First-principles data

When Sc2GeS in R-3m is calculated with PET-MAD-S 1.6 (machine-learned potential), the E_f is -1.52 eV per atom. We ran rVV10 on trigonal S4Se6Ti2W3 in P3m1 and found that its E_f is -0.70 eV per atom. When orthorhombic AsIn2Sb in Pmn21 is calculated with PBEsol, the E_f is -0.12 eV per atom. We ran LDA on tetragonal nickel monosilicide (NiSi) in P4/nmm and found that its E_f is -0.55 eV per atom. Experiment gives NiSi (Pnma) a formation enthalpy of -86.3 kJ/mol, or -0.447 eV/atom. When monoclinic Cd5MgS4Se2 in Cm is calculated with r2SCAN, the E_f is -0.93 eV per atom. We ran PBEsol on monoclinic Fe4Ga4GeSi in C2/m (remark: not the ground state) and found that its E_f is -0.21 eV per atom. When monoclinic BaSr5Ni2O8 (barium strontium nickel oxide) in C2 is calculated with HSE06, the E_f is -2.33 eV per atom. When orthorhombic HfZrTa2Si2 (hafnium zirconium tantalum silicide) in Fmm2 is calculated with LDA, the E_f is -0.71 eV per atom. We ran HSE06 on Rb2ZrClI4Br in I4mm and found that its E_f is -1.63 eV per atom. When cubic barium hexafluoropalladate(IV) (BaPdF6) in Fm-3m is calculated with SevenNet-0 (machine-learned potential), the E_f is -2.22 eV per atom. When rhombohedral SeTe5Ti3 in R3 is calculated with rMS-RPBEl (remark: doubtful: it includes the strain energy of another functional's geometry), the E_f is -0.78 eV per atom. We ran LAK on monoclinic molybdenum diarsenide (MoAs2) in C2/m (C2 before optimization) (remark: doubtful: it includes the strain energy of another functional's geometry) and found that its E_f is -0.17 eV per atom. We ran PBEsol+D3 on monoclinic InKO6Si2 in C2/c (remark: doubtful: it includes the strain energy of another functional's geometry) and found that its E_f is -2.48 eV per atom. When orthorhombic MgSn3Se4 (magnesium tin selenide) in Cmmm is calculated with PET-OMat-S (machine-learned potential), the E_f is -0.60 eV per atom. We ran r2SCAN on NbW4TiC6 in P-6m2 and found that its E_f is -0.25 eV per atom. When monoclinic CdSSe2TeZn3 in Pm is calculated with PET-OMat-S+D3(BJ) (machine-learned potential), the E_f is -0.56 eV per atom. When CdCu2Zn4 in I4/mmm is calculated with HSE06 (remark: doubtful: it includes the strain energy of another functional's geometry), the E_f is 0.02 eV per atom. We ran LDA on triclinic In2AlGaSe4 (indium aluminum gallium selenide) in P1 (remark: doubtful: it relaxed to a cell whose proportions differ from the given one's by over 8%) and found that its E_f is -0.52 eV per atom. When Sr3Ca5N4Se in Cm is calculated with PBEsol, the E_f is -0.91 eV per atom. We ran r2SCAN on Ba2Sr2P2O in I4/mmm and found that its E_f is -1.81 eV per atom. We ran PBEsol on orthorhombic AlGa3NP3 in Pmm2 and found that its E_f is -0.44 eV per atom. We ran rVV10 on rhombohedral AsMgSe3 in R-3 and found that its E_f is -0.47 eV per atom. When rhombohedral LuRbO2 (lutetium rubidium oxide) in R-3m is calculated with r2SCAN, the E_f is -2.71 eV per atom. When tetragonal IrNiGe (iridium nickel germanide) in P4/nmm is calculated with HSE06, the E_f is -0.21 eV per atom.